First-principles data

Al1 Ga3 In1 Sb5 (space group R3m); HISS+SOC; calculated energy band gap 0.46 eV
Hg3 Mg2 S4 Se1 (space group R3m); N12-SX; calculated energy band gap 0.95 eV
Co3 S4 Ta1 (space group P-43m), on the lattice of VCo3S4; hybrid DFT (HSE06); calculated energy band gap 0.00 eV
Co2 Mn1 Pt1 (space group P4/mmm); r2SCAN+SOC; calculated energy band gap 0.00 eV
K6 O1 Te2 (space group P-3m1); DFT (LDA); calculated energy band gap 1.42 eV
Cd3 Li1 O4 Rb1 (space group Cm); hybrid DFT (HSE06); calculated energy band gap 2.09 eV
Cs2K2ZnP2 (space group R-3m); vdW-DF3-opt1; calculated energy band gap 0.82 eV
Ag1 As4 Au2 Ba4 Cu1 (space group Imm2); hybrid DFT (HSE06); calculated energy band gap 0.00 eV
H1 In1 Sn1 Sr1 (space group P3m1); DFT (LDA); calculated energy band gap 0.33 eV
paratellurite (TeO2), -2% biaxial strain in the (110) plane; WC; calculated energy band gap 2.72 eV [lab value: unstrained TeO2 (α, P41212): optical gap = 3.75 eV]
Ca1 Fe1 O1 S1 (space group P2_1); DFT-PBEsol (remark: doubtful: the gap is so narrow that the bands may be crossed or inverted); calculated energy band gap 0.12 eV [lab value: Ca1 Fe1 O1 S1 (polar hexagonal layered, CaZnOS type, P63mc): band gap = 1.43 eV (powder, diffuse reflectance UV-visible spectroscopy)]
Ca1 La2 O6 Sn1 (space group R3); DFT (LDA); calculated energy band gap 3.92 eV
Al3 Ni2 (space group P6_3/mmc), on the lattice of Ni2Si3; DFT (LDA); calculated energy band gap 0.00 eV
B2 Ga2 P5 Sb1 (space group R3m), at 1.5 GPa; DFT-PBEsol; calculated energy band gap 0.00 eV
Al1 As2 In3 P2 (space group P3m1), -4.5% uniaxial strain along [1-100]; RS-DDH+SOC; calculated energy band gap 0.78 eV
Bi1 Nb1 O5 (space group P4/n); DFT (r2SCAN); calculated energy band gap 0.72 eV
Hf1 Mo1 Rh1 Ta1 (space group P4mm), on the lattice of TaNbMoRh; HSEsol; calculated energy band gap 0.00 eV
In3Ga2Sb5 (space group Cm); r2SCAN+D3(BJ)-ATM (remark: doubtful: the gap is so narrow that the bands may be crossed or inverted); calculated energy band gap 0.06 eV
La3YIn4S12 (space group Pm); vdW-DF2; calculated energy band gap 1.47 eV
Se1 Ta1 Te3 Zr1 (space group P3m1); HSE06+D3(BJ); calculated energy band gap 0.00 eV
Li3CeBi2 (space group P-3m1), +1.5% biaxial strain in the (10-10) plane; DFT-PBEsol; calculated energy band gap 0.00 eV
Cd3 Hg2 S3 Te2 (space group R3m); DFT (r2SCAN); calculated energy band gap 0.00 eV
Ba2 O1 Rb1 Sb1 (space group P4/mmm); hybrid DFT (HSE06); calculated energy band gap 0.72 eV
Pb4 S1 Se1 Te2 (space group R-3m); DFT-PBEsol; calculated energy band gap 0.40 eV